Calculated properties

With GLLB-SC, we obtain for Hf3SnO8 (I-42m) a hole mass (harmonic mean over directions) of 1.893 m_e.
Calculations on trigonal ordered Mg0.5Zn0.5Se (P3m1) with MACE-MPA-0 (machine-learned potential) yield a bulk modulus of 51 GPa.
With rev-vdW-DF2, we obtain for monoclinic AlB4N3As2 (Cm) a formation energy of -0.33 eV/atom.
Calculations on Ge2BiSbS5 (Cm) with PET-OMat-S (machine-learned potential) yield a volume of 25.6 Å³/atom.
Calculations on tetragonal FePb2SbO6 (P4/mmm) (at 4 GPa) with r²SCAN yield a largest spin moment on one atom of 3.917 μB.
Calculations on monoclinic Se (C2/m) with LDA (remark: doubtful: it includes the strain energy of another functional's geometry) yield an energy relative to the P3221 structure of 73.99 meV/atom.
Experiment gives Mn3IrN (Pm-3m) a volume of 11.98 Å³/atom (diffraction). Calculations on Mn3IrN (Pm-3m) with PBEsol (remark: doubtful) yield a volume of 10.3 Å³/atom.
With PBE, we obtain for a freestanding sheet of ZrS2 an ionization energy of 6.47 eV.
Calculations on hexagonal NiCoIn (P63/mmc) (at 16 GPa) with SCAN yield a density of states within about 0.2 eV of the Fermi level of 0.936 states/eV per atom and a spin polarisation near the Fermi level of -54.02 %.
In the lab, TiPd3 (Pm-3m) shows a volume of 13.94 Å³/atom (diffraction). With PBEsol, we obtain for L12 TiPd3 (Pm-3m) a volume of 14.4 Å³/atom.
With vdW-DF-C09, we obtain for Na4AsBr (I4/mmm) (-3% biaxial strain in the (001) plane, other dimensions held) a lowest optical phonon at the zone centre (negative if imaginary) of 33.61 cm⁻¹.
In experiments on unstrained TlMnF3 (cubic perovskite, Pm-3m), the ordered moment is 4.9 μB (for Mn, 4.2 K, neutron diffraction). With PBEsol0, we obtain for perovskite TlMnF3 (on the lattice of KMnF3) a largest spin moment on one atom of 4.650 μB.
Calculations on trigonal SnSi5C6 (P3m1) with PBE yield a density of 4.015 g/cm³, a mean distance to the nearest neighbour of 1.907 Å, a lattice constant a of 3.176 Å, a lattice constant c of 15.68 Å and a mean distance from the Sn site to its 4 nearest neighbours of 2.099 Å.
With r²SCAN, we obtain for trigonal LaYSc2O6 (P-3m1) (-1.5% biaxial strain in the (0001) plane) a lattice constant a of 3.610 Å, a lattice constant c of 12.51 Å, a density of 4.867 g/cm³, a mean distance to the nearest neighbour of 2.118 Å, a shortest distance from Y to its first shell of neighbours of 2.305 Å and a longest distance from Y to its first shell of neighbours of 2.305 Å.
With PBEsol, we obtain for In3GaN4 (Pm) (+3.6% shear strain between [010] and [100]) an energy relative to the unstrained cell of 3.114 meV/atom and a shear stress of 1.923 GPa.
With PBEsol, we obtain for orthorhombic Ca3Mn2O7 (Cmc21) (-1.5% uniaxial strain along [001]) a largest spin moment on one atom of 2.623 μB, an energy relative to the unstrained cell of 1.395 meV/atom and a uniaxial stress, positive in tension of -2.516 GPa.
With PBEsol, we obtain for monoclinic ordered Hf0.5Zr0.5O2 (Pc) a hole mass (harmonic mean over directions) of 1.919 m_e.
With PET-MAD-S 1.6 (machine-learned potential), we obtain for tetragonal WS3 (P-421m) (remark: doubtful) a volume of 33.3 Å³/atom.
Calculations on TiCrCSi (R3m) (-1.5% uniaxial strain along [0001]) with rSCAN yield a density of states within about 0.2 eV of the Fermi level of 0.864 states/eV per atom and a mean Fermi velocity of 2.387 10⁵ m/s.
With rev-vdW-DF2, we obtain for orthorhombic GeSe (-1.5% uniaxial strain along [001]) a mean electron effective mass of 0.23 m_e.
As measured, HfO2 (P21/c) has a smallest direct gap of 5.61 eV (monoclinic, powder, 300 K, diffuse reflectance). Calculations on monoclinic HfO2 with GW (G₀W₀@PBEsol) yield a calculated smallest direct gap of 5.854 eV.
Experimentally, V3Sn (P63/mmc) at ambient pressure has a volume of 15.99 Å³/atom (diffraction). With r²SCAN, we obtain for D019 V3Sn (P63/mmc) (at 2 GPa) a volume of 15.2 Å³/atom.
Calculations on VTaO4 (Pnc2) with r²SCAN yield a largest spin moment on one atom of 1.505 μB.
Calculations on cubic Ba2LaNbO6 (Fm-3m) with PBEsol yield a lowest optical phonon at the zone centre (negative if imaginary) of -155.5 cm⁻¹, a mean electronic relative permittivity of 4.890, a long-wavelength refractive index (mean over directions) of 2.211 and a birefringence (extraordinary less ordinary index) of 0.000.
Experiment gives ZnS (P63mc) a C33 of 140 GPa (single crystal, ultrasonic), a C44 of 28.6 GPa and a Poisson's ratio of 0.31 (single crystal). Experiment gives ZnS (F-43m) a transverse speed of sound of 2.78 km/s (from the shear modulus and density). Experiment gives ZnS (phase not stated) a Debye temperature of 315 K (calorimetric, limit T to 0 K). Experiment gives ZnS (sphalerite, F-43m) a longitudinal speed of sound of 5.38 km/s (isotropic polycrystalline average). Calculations on wurtzite ZnS (P63mc) with LDA yield an elastic constant C33 of 163.3 GPa, an elastic constant C44 of 30.20 GPa, a Poisson's ratio (Hill average) of 0.317, a longitudinal speed of sound in a polycrystal of 5.576 km/s, a transverse speed of sound in a polycrystal of 2.887 km/s and an elastic Debye temperature of 363.5 K.
Measurements on unstrained KTa0.5Nb0.5O3 (alloy) find a band gap of 3.6 eV. With PBEsol, we obtain for tetragonal ordered KTa0.5Nb0.5O3 (P4mm) (+1.6% biaxial strain in the (001) plane) a calculated band gap of 1.47 eV.
Calculations on rhombohedral In7PAs6 (R3) with GFN1-xTB (tight binding) yield a bulk modulus of 55 GPa.
Calculations on CuAu-ordered AlGaAs2 (P-4m2) (+0.5% uniaxial strain along [100]) with GFN1-xTB (tight binding) yield a volume of 22.9 Å³/atom.
Calculations on Ba2CuTeO6 (I4/mmm) (+3% biaxial strain in the (110) plane, other dimensions held) with PBEsol yield a net magnetic moment of 0.09 μB/atom.
Calculations on hexagonal ScMn6Sn4Ge2 (P6/mmm) with PET-OMat-S (machine-learned potential) yield a formation energy of -0.24 eV/atom.
Calculations on rhombohedral ordered In0.4Al0.6As (R3m) (+3% biaxial strain in the (0001) plane) with PBE yield a mean electron effective mass of 0.05 m_e.
With WC, we obtain for WFeZn2 (P4/mmm) a density of states within about 0.2 eV of the Fermi level of 0.485 states/eV per atom, a mean Fermi velocity of 4.637 10⁵ m/s, a spin polarisation near the Fermi level of -2.73 % and a largest spin moment on one atom of 2.493 μB.